TiCo2Ge [P4/mmm] by SOGGA → mean density of states in a window of roughly ±0.4 eV centred on E_F 0.936 states/eV per atom
TiLi4S4 [I-42m] by WC → CBM effective mass 0.99 mₑ
Pd6In2B [Fm-3m] by DFT-r2SCAN (remark: without LO-TO splitting) → top zone-centre optical mode 548 1/cm
In2Al3PAs4 [Imm2], +3% biaxial strain in the (001) plane by DFT-PBEsol → calculated bandgap energy 0.91 eV
H4Hg2N2BrCl [Pmm2], +2.4% biaxial strain in the (001) plane, other dimensions held by PET-OMAD-S (machine-learned potential) → elastic strain energy 4.035 meV atom⁻¹, direction-averaged in-plane stress σ_ip (positive for tension) 1.645 GPa
Nb2Rh2TlSb [I-42d] by DFT-HSE06 → compression modulus 174 GPa
Ni3ScZr2 [Immm] by MACE-MPA-0 (machine-learned potential) → formation energy -0.41 eV/atom
BaEuIrZn6 [P3m1] by PET-OMat-S (machine-learned potential) (remark: doubtful: it relaxed to a cell whose proportions differ from the given one's by over 8%) → min. optical phonon freq. at Γ (imag. as negative) 43.72 1/cm
SnNS3 [R-3] by DFT (LDA) → calculated bandgap energy 0.00 eV
tetragonal double perovskite AuAgCs2Cl6, +1.6% uniaxial strain along [001] by PET-OMat-S (machine-learned potential) → volume per atom 32.6 Å3/atom; vs experimental value: unstrained AuAgCs2Cl6 (I4/mmm): volume 29.98 Å³/atom (diffraction)
Hg2Pb4S5Se [P3m1] by DFT-r2SCAN → volume per atom 32.5 Å3/atom
ordered WS0.5Se1.5 [P3m1] by r2SCAN+D3(BJ) → elastic stiffness constant C33 54.72 GPa, elastic stiffness constant C44 17.58 GPa, VRH Poisson's ratio 0.207
HfZrC2 [P-6m2] by MACE-MPA-0 (machine-learned potential) → formation energy -0.87 eV/atom
Mn3V4 [R-3m] by MACE-MPA-0 (machine-learned potential) → G_H 87.69 GPa, Young's modulus (Voigt–Reuss–Hill average) 230.4 GPa, elastic stiffness constant C11 303.0 GPa, elastic stiffness constant C12 144.7 GPa, elastic stiffness constant C13 161.0 GPa, elastic stiffness constant C33 316.6 GPa
C18H10Cl2O2S2 [P-1], at 1.5 GPa by r2SCAN+D3(BJ) (remark: doubtful) → CBM effective mass 4.86 mₑ
VFeIrNi [Pmmm], -1% biaxial strain in the (001) plane by DFT-PBEsol (remark: doubtful) → volume per atom 11.8 Å3/atom